First-principles data

Within optB88-vdW, a 2D sheet of TiPBr (uniaxial ΔL/L$_0$ = -1.5% along the in-plane direction orthogonal to a shortest lattice vector) is found to have an electronic density of states near the Fermi level (within about 0.2 eV) of 0.176 states/eV per atom.

Within revPBE, Hf$_2$SrPbO$_6$ (P4/mmm) (remark: doubtful) is found to have an electron effective mass m* of 0.84 m_e.

Within rev-vdW-DF2, SnMgSSe (P$\bar{6}$m2) is found to have a unit cell dimension a of 4.054 Å, a lattice constant c of 17.54 Å, a mass per unit volume of 3.380 g cm⁻³, a ⟨d$_{NN}$⟩ of 2.562 Å, a minimum distance from Mg to its nearest neighbors of 2.347 Å and a longest center-to-vertex distance in the Mg coordination polyhedron of 2.347 Å.

Within DFT-r2SCAN, NbTa2C3 (P-62m) (at 10 GPa) is found to have a volume per atom of 11.2 Å³ per atom.

Within DFT-PBE, rock salt LaSe is found to have a C44 of 17.19 GPa.

Within DFT-PBEsol, Ni$_9$Pt$_2$Co (P4/mmm) is found to have an electronic density of states near the Fermi level (within about 0.4 eV) of 1.448 states/eV per atom, an electron spin polarization in an energy window around E$_F$ of -56.81 % and a highest spin magnetic moment among all atomic sites of 1.791 Bohr magnetons.

Within DFT-PBEsol, a 2D sheet of NbSSe (biaxial strain ε$_∥$ = -3%) is found to have an electronic density of states near the Fermi level (within about 0.2 eV) of 0.874 states/eV per atom, a strain energy per atom of 28.16 meV atom⁻¹ and an average in-plane stress σ$_{2D}$ (+ tensile, − compressive) of -4.634 N/m.

GaAlN2 (R3m) (+3% biaxial strain in the (11-20) plane, other dimensions held) was studied in PET-MAD-S 1.6 (machine-learned potential) (remark: without LO-TO splitting), where its maximum zone-center phonon frequency (no LO-TO splitting) equals 667 cm⁻¹.

Within SevenNet-0 (machine-learned potential), NbVK$_2$O$_6$ (Fm$\bar{3}$m) is found to have a volume per atom of 12.4 Å³ per atom.

B2 RhIn was studied in AM05, where its electronic density of states near the Fermi level (within about 0.2 eV) equals 0.552 states/eV per atom and its average band velocity magnitude at E$_F$ equals 3.864 10⁵ m/s.

Within DFT-PBEsol, Cu$_4$Ni$_3$ (I4/mmm) is found to have a unit cell dimension a of 2.487 Å, a lattice constant c of 24.64 Å, a mass per unit volume of 9.380 g cm⁻³, a ⟨d$_{NN}$⟩ of 2.464 Å, a minimum distance from Cu to its nearest neighbors of 2.477 Å and a longest center-to-vertex distance in the Cu coordination polyhedron of 2.527 Å.

Within DFT-PBE, CuLi (R$\bar{3}$m) is found to have a unit cell dimension a of 2.617 Å, a lattice constant c of 13.03 Å, a mass per unit volume of 4.544 g cm⁻³ and a ⟨d$_{NN}$⟩ of 2.617 Å.

A 2D sheet of ordered In$_{0.5}$Ga$_{0.5}$S (biaxial strain ε$_∥$ = -0.5%) was studied in RPBE (remark: doubtful), where its ionization potential (IP) equals 6.32 eV.

Fe2PtNi (C2/m) was studied in DFT-PBE, where its volume per atom equals 12.8 Å³ per atom.

MoVS$_2$Se$_2$ (P3m1) (+1.5% (0001) biaxial strain) was studied in optB88-vdW, where its total magnetic moment per atom equals 0.13 μ_B/atom.

LuLaO$_3$ (P3m1) was studied in SevenNet-0 (machine-learned potential), where its formation energy equals -3.51 eV/atom.

Within DFT (LDA), Pb2ZrTiO6 (Pmm2) (remark: doubtful) is found to have an electron effective mass m* of 0.96 m_e.

TaYO$_4$ (P2$_1$/c) was studied in SevenNet-0 (machine-learned potential), where its volume per atom equals 12.8 Å³ per atom. In the lab, TaYO4 (P2/c) shows a volume of 12.25 Å³/atom (diffraction).

CrTiO$_2$Cl$_2$ (Pmm2) was studied in rVV10, where its formation energy equals -2.12 eV/atom.

ordered Cd$_{0.75}$Zn$_{0.25}$S$_{0.25}$Se$_{0.75}$ (Pm) (+0.8% (001) biaxial strain) was studied in PW91, where its calculated energy gap equals 0.57 eV.

ordered Mg$_{0.4}$Cd$_{0.6}$Se$_{0.2}$Te$_{0.8}$ (Cm) (-1.5% axial strain in the [010] direction) was studied in PBE0@PBE, where its calculated E$_g$^dir equals 2.444 eV.

Within DFT-PBEsol, LaMn2Li3 (P6/mmm) (-1.2% uniaxial strain along [1-100]) is found to have a mean transverse strain ε$_{trans}$ of 0.334 %.

Within DFT-PBE, FeRuBi$_2$O$_6$ (R3) is found to have a formation energy of -1.05 eV/atom.

AlIn$_5$P$_6$ (P$\bar{4}$m2) was studied in PET-OMAD-S (machine-learned potential), where its C44 equals 43.00 GPa, its Voigt-Reuss-Hill Poisson ratio ν$_{VRH}$ equals 0.293, its Vickers hardness (empirical model) equals 4.867 GPa, its polycrystalline longitudinal sound velocity equals 4.978 km s⁻¹, its transverse wave speed c$_T$ in a polycrystalline solid equals 2.692 km s⁻¹ and its θ$_D$ from the mean sound velocity equals 308.1 K.

Within vdW-DF-cx, Zn$_2$LiAu (Fm$\bar{3}$m) is found to have a bulk modulus B of 93 GPa.

Within rev-vdW-DF2, 2H-WSe2 (P63/mmc) is found to have a Voigt–Reuss–Hill shear modulus of 37.73 GPa, a Hill-averaged Young's modulus of 90.67 GPa, a C11 of 191.4 GPa, a C12 of 38.27 GPa and a C13 of 11.51 GPa. In experiments on WSe2 (P63/mmc), the Young's modulus is 258.6 GPa (monolayer).

Within CHGNet 0.3.0+D3(BJ) (machine-learned potential), hexagonal CdS (+2% (0001) biaxial strain) is found to have a volume per atom of 25.6 Å³ per atom. Experimentally, unstrained CdS (P63mc) has a volume of 25.12 Å³/atom (diffraction).

Within rev-vdW-DF2, Ge$_2$SbGaTe$_5$ (P3m1) (-0.8% (0001) biaxial strain) is found to have an ε$_⊥$ (normal to the (0001) plane) of 0.896 %.

Within DFT-PBEsol, CuNiMo (P3m1) (remark: doubtful: it includes the strain energy of another functional's geometry) is found to have a formation energy of 0.21 eV/atom.

PdSe (P6$_3$/mmc) was studied in DFT-r2SCAN, where its mass per unit volume equals 8.360 g cm⁻³, its ⟨d$_{NN}$⟩ equals 2.644 Å, its unit cell dimension a equals 3.835 Å, its lattice constant c equals 5.782 Å and its mean distance between the selenium site and the 6 closest atoms equals 2.644 Å. Measurements on PdSe (P42/m) find a density of 7.8 g/cm³.

A 2D sheet of CuAuO$_4$F$_2$ was studied in LDA+U, where its ionization potential (IP) equals 7.45 eV.

Ti$_3$NiLa$_2$O$_{10}$ (I$\bar{4}$m2) (+3% biaxial strain parallel to (110), zero out-of-plane strain) was studied in DFT-PBE, where its electronic density of states near the Fermi level (within about 0.4 eV) equals 0.208 states/eV per atom.